compound & symmetry & case & method & remark & result & experiment \\
\hline
AgSe & F$\bar{4}$3m & - & LDA & - & electronic DOS in a window of about ±0.2 eV centered on the Fermi energy 0.809 states/eV per atom; mean Fermi speed 5.490 10⁵ m/s & - \\
strontium metaplumbate & Pm$\bar{3}$m & - & AM05 & - & volume 15.5 A^3/atom & SrPbO3 (Pnma): volume 14.54 Å³/atom (diffraction) \\
magnesium ferrite & I4$_{1}$/amd & - & LDA+U & - & total magnetic moment per atom 0.00 μB/atom & MgFe2O4 (spinel, Fd-3m): saturation moment per atom 0.157 μB (extrapolated to 0 K) \\
rock-salt hafnium(III) nitride & Fm$\bar{3}$m & - & GGA-PBE & - & volume 11.7 A^3/atom & volume 11.53 Å³/atom (diffraction) \\
NaAgO & I4/mmm & - & PBE+D3(BJ) & - & average electron effective mass 0.52 m_e & - \\
KBSi$_{2}$O$_{6}$ & P2$_{1}$2$_{1}$2$_{1}$ & at 3 GPa & GGA-PBEsol & - & average electron effective mass 0.51 m_e & - \\
cadmium thiochromite thiospinel & - & AFM, alternating (001) planes & LDA & - & ρ 4.534 g/cm³; mean NN distance 2.373 angstrom & CdCr2S4 (spinel, Fd-3m): density 4.23 g/cm³ (experimental density) \\
Co6Pd & P-3m1 & -0.75% biaxial strain in the (0001) plane & GGA-PBEsol & - & strain component in the direction normal to (0001) 0.474 % & - \\
As$_{2}$Te$_{2}$Se & R3m & - & PBE+D4 & doubtful: the gap is so narrow that the bands may be inverted & hole conductivity effective mass (directional harmonic mean) 0.034 m_e & - \\
gallium monoarsenide & - & biaxially strained by -1% in the (001) plane & PBE0@PBE & - & calculated direct gap E$_{g}$,dir 1.491 eV & unstrained GaAs (sphalerite, F-43m): band gap 1.43 eV (at Γ) \\
germanium carbide & Pnnm & - & rSCAN & - & calculated electronic band gap 0.30 eV & - \\
Ba$_{2}$RuTaO$_{6}$ & P4/mmm & +3% (001) biaxial strain, out-of-plane dimension fixed & PET-OMat-S (machine-learned potential) & - & strain energy 28.32 meV atom⁻¹; half-trace of the in-plane stress tensor (compression negative) 10.15 GPa & - \\
LiBaP & P$\bar{6}$2m & - & GGA-PBEsol & - & unit-cell parameter a 7.553 angstrom; c-axis lattice parameter 4.522 angstrom; ρ 3.908 g/cm³; mean NN distance 2.989 angstrom & - \\
SrCaNi$_{5}$Zn$_{5}$ & Cmm2 & +3% strain along the [100] axis, no transverse cell relaxation & GGA-PBE & - & mean NN distance 2.589 angstrom; shortest Zn–neighbor distance in the first coordination shell 2.471 angstrom; distance from zinc to the furthest atom in its first coordination sphere 2.740 angstrom & - \\
WRe & Cmmm & - & GGA-PBEsol & without LO-TO splitting & maximum zone-center phonon frequency (no LO-TO splitting) 205 cm⁻¹ & - \\
Cs2Zn3N2O & P6/mmm & - & GGA-PBE & - & formation energy from the elements 0.05 eV per atom & - \\
zinc germanium dinitride & R3m & - & GGA-PBEsol & - & unit-cell parameter a 3.183 angstrom; c-axis lattice parameter 15.76 angstrom; ρ 5.982 g/cm³; mean NN distance 1.873 angstrom & - \\
ordered In$_{0.75}$Ga$_{0.25}$As & Pm & - & mBJ & - & calculated direct gap E$_{g}$,dir 0.387 eV & In0.75Ga0.25As (alloy, F-43m): band gap 0.57 eV (12 K, band-to-band photoluminescence peak) \\
Ge$_{2}$Sb$_{2}$Se$_{5}$ & P$\bar{3}$m1 & - & r2SCAN+rVV10 & doubtful: it includes the strain energy of another functional's geometry & formation energy from the elements -0.23 eV per atom & - \\
Fe2CoNi2 & I4mm & -3.6% uniaxial strain along [001] & GGA-PBEsol & doubtful & electronic DOS in a window of about ±0.2 eV centered on the Fermi energy 1.110 states/eV per atom; spin polarisation in the vicinity of the Fermi level -47.35 %; strain energy 8.790 meV atom⁻¹ & - \\
monocalcium ferrite & Cmcm & ε_[001] = +1%, uniaxial & rigid-ion Morse (force field) & - & strain energy 0.748 meV atom⁻¹; uniaxial stress (tension positive) 2.301 GPa & - \\
TiWC & P3m1 & - & PET-OMat-S (machine-learned potential) & - & volume 12.7 A^3/atom & - \\
KCu$_{2}$NbSe$_{4}$ & Ama2 & at 4 GPa & PW91 & doubtful & average electron effective mass 1.28 m_e & - \\
cubic cerium(IV) oxide & - & - & GGA-PBEsol & - & c$_{44}$ 60.26 GPa; polycrystalline Poisson's ratio ν (Hill average) 0.316; polycrystalline longitudinal sound velocity 6.432 km s⁻¹; polycrystalline transverse sound velocity 3.333 km s⁻¹; Debye temperature derived from elastic moduli 471.1 K & C44 60 GPa (Brillouin scattering), Poisson's ratio 0.3 (fluorite, 298 K), longitudinal speed of sound 6.357 km/s (cubic fluorite, ceramic, ultrasonic time of flight in Paris-Edinburgh press), transverse speed of sound 3.39 km/s (cubic fluorite, ceramic, ultrasonic time of flight in Paris-Edinburgh press), Debye temperature 455 K (polycrystal, calorimetric, T^3 term of the heat capacity below 10 K) \\